tetragonal TiVCrMn (P4mm, No. 99) was studied in HSE12s, where its calculated E<sub>gap</sub> equals 0.00 eV.
tetragonal ZnCd<sub>4</sub>Se<sub>4</sub>S (I-4, No. 82) was studied in r2SCAN, where its median optical transition energy E<sub>med</sub> equals 5.573 eV and its enthalpy of mixing ΔH<sub>mix</sub> from the I-4 end members ZnCd<sub>4</sub>Se<sub>5</sub> and ZnCd<sub>4</sub>S<sub>5</sub> equals 2.460 meV atom⁻¹.
Within PET-MAD-S 1.6 (machine-learned potential), In6AlP7 (R3m) is found to have a C<sub>44</sub> of 27.41 GPa, a Hill-averaged Poisson ratio of 0.296 and an empirically predicted hardness H<sub>V</sub> of 4.753 GPa.
A selenium atom occupying a tin lattice site (Se<sub>Sn</sub>) in cubic SnTe (1 in 16) was studied in PBEsol, where its substitution energy equals 1.44 eV.
Br substituting for S in Ag2Al2STe3 (C2) (1 in 4) was studied in r²SCAN+D3(BJ), where its substitution energy equals 2.03 eV.
An antimony atom occupying a selenium lattice site (Sb<sub>Se</sub>) in rhombohedral HfSeH<sub>2</sub> (R3m, No. 160) (1 in 16) was studied in r²SCAN+D3(BJ) (remark: doubtful), where its total spin magnetic moment of the cell equals 0.250 Bohr magnetons and its max. atomic spin moment m<sub>s</sub> equals 0.056 Bohr magnetons.
Within HSE06, monoclinic Zn<sub>2</sub>HgO<sub>3</sub> (C2/m, No. 12) is found to have a calculated E<sub>gap</sub> of 2.12 eV.
Measurements on Sr2CuO3 (Immm) find a band gap of 1.5 eV (single-chain cuprate). Sr2CuO3 (Immm) was studied in vdW-DF-cx (remark: doubtful: the cells may be in different spin or electronic states, so their differences needn't come from the stated change), where its calculated E<sub>gap</sub> equals 0.00 eV.
Within PBEsol, trigonal Y<sub>21</sub>Se<sub>13</sub>Cl (P3, No. 143) is found to have an electronic DOS in a window of about ±0.4 eV centered on the Fermi energy of 0.718 states/eV per atom.
A gallium atom occupying a silicon lattice site (Ga<sub>Si</sub>) in cubic CaPtSi (P2<sub>1</sub>3, No. 198) (1 in 16) was studied in HSE03, where its electronic DOS in a window of about ±0.4 eV centered on the Fermi energy equals 0.244 states/eV per atom.
A neutral molybdenum-site vacancy (V<sub>Mo</sub>) (site 1 of 2) in tetragonal Ta<sub>5</sub>Mo<sub>3</sub> (P4/mmm, No. 123) (32-atom cell) was studied in r2SCAN, where its electronic DOS in a window of about ±0.4 eV centered on the Fermi energy equals 0.842 states/eV per atom.
Ba4Au2AsP (P2/m) was studied in HSE03, where its calculated largest spacing between adjacent energy levels near the Fermi level equals 1.054 eV and its calculated gap between the highest occupied and lowest unoccupied levels equals 1.054 eV.